When Nb₃HfC₂N₂ in #187 is calculated with PBE, the E_form is -0.96 eV atom⁻¹.
We ran rVV10 on WSTe in #187 (remark: without LO-TO splitting) and found that its highest Γ-point phonon frequency is 383 cm⁻¹.
We ran PBEsol on Al₂In₂AsSb₃ in #25 ((100)-plane biaxial strain: +1.6%) and found that its longest In–X distance (X = first-shell neighbor) is 2.817 Å and its relative change in the (100) interplanar spacing is -1.037 %.
When Ge₂SbGaTe₅ in #156 is calculated with HSEsol, the calculated band gap E_g is 0.00 eV.
When beta-pyrochlore Os₂RbO₆ ((001)-plane biaxial strain: +2%) is calculated with PET-OMat-S (machine-learned potential), the strain-induced change in total energy is 8.122 meV/atom and the average in-plane normal stress (+ tensile, − compressive) is 4.187 GPa.
When Co₂Ge in #62 (-2.25% axial strain in the [100] direction) is calculated with PET-OMat-S (machine-learned potential), the volume is 11.5 A^3/atom.
Measurements on Si (Fd-3m) find a volume of 20.02 Å³/atom (298 K, diffraction). We ran PW91 on simple cubic Si and found that its volume is 16.3 A^3/atom.
We ran PBEsol on Pd5NiGe3 in Amm2 (+1.2% uniaxial strain along [010]) and found that its lattice parameter along the a axis is 3.415 Å, its lattice parameter b is 11.55 Å, its c-axis lattice parameter is 6.512 Å, its crystal density is 10.46 g cm⁻³, its average nearest-neighbor distance ⟨d_NN⟩ is 2.459 Å and its d_min(Ge–first shell) is 2.375 Å.
When SnGe₃Si₂N₈ in #6 (uniaxial [100] strain of +2.4%, laterally clamped) is calculated with PBEsol, the stress along the uniaxial loading direction (positive for tension) is 6.479 GPa.
We ran LAK on PbBaPBr in #25 and found that its E_form is -1.04 eV atom⁻¹.
We ran r2SCAN on InYF₆ in #123 ((110)-plane biaxial strain: -1.5%) and found that its strain-induced change in total energy is 3.750 meV/atom and its average in-plane normal stress (+ tensile, − compressive) is -2.142 GPa.
When NbTi₂Hf₃N₆ in #38 is calculated with r2SCAN, the DOS within ~0.4 eV of E_F is 0.362 states/eV per atom.
When B2 ZnTi in #221 is calculated with r2SCAN, the volume is 15.2 A^3/atom.
We ran PBEsol on wurtzite AlN ((0001)-plane biaxial strain: +3.6%) and found that its strain-induced change in total energy is 34.62 meV/atom and its average in-plane normal stress (+ tensile, − compressive) is 13.84 GPa.
When Al₄Ga₂As₃Sb₃ in #8 ((100)-plane biaxial strain: +1.5%) is calculated with PET-OMAD-S (machine-learned potential), the strain-induced change in total energy is 2.867 meV/atom and the average in-plane normal stress (+ tensile, − compressive) is 1.176 GPa.
We ran PBEsol on ScInGaN3 in Cm (+1.6% biaxial strain in the (100) plane) and found that its strain-induced change in total energy is 4.981 meV/atom and its average in-plane normal stress (+ tensile, − compressive) is 3.887 GPa.
We ran PBEsol on an atomically thin sheet of GeInSbTe₄ and found that its DOS at E_F is 0.306 states/eV per atom.
When fergusonite LaNbO4 in C2/c (+3% biaxial strain in the (001) plane) is calculated with optB88-vdW (remark: doubtful), the strain-induced change in total energy is 4.417 meV/atom and the average in-plane normal stress (+ tensile, − compressive) is 1.339 GPa.
When Sn₂GePb in #156 is calculated with PET-OMAD-S (machine-learned potential), the E_form is 0.14 eV atom⁻¹.
In experiments on CoSO4 (Pnma), the volume is 11.45 Å³/atom (diffraction). When CoSO₄ in #63 (NM calculation) is calculated with PBE, the volume is 10.6 A^3/atom.
When CuAu-ordered Ga₀.₅Al₀.₅As ((001)-plane biaxial strain: -2%) is calculated with PBEsol, the volume is 22.5 A^3/atom.
When TlMoCs₂F₆ in #225 is calculated with PBE, the Poisson's ratio from the Hill-averaged bulk and shear moduli is 0.353, the longitudinal sound speed in the polycrystalline material is 2.941 km s⁻¹, the transverse sound velocity v_t of the polycrystalline aggregate is 1.401 km s⁻¹ and the θ_D from elastic constants is 167.8 K.
We ran GLLB-SC on Al₂GaN₂P in #4 (+2% axial strain in the [100] direction) and found that its m_e* is 0.26 mₑ.
We ran WC on MgGeN₂ in #160 ((0001)-plane biaxial strain: -0.8%) and found that its strain-induced change in total energy is 1.516 meV/atom and its average in-plane normal stress (+ tensile, − compressive) is -2.568 GPa.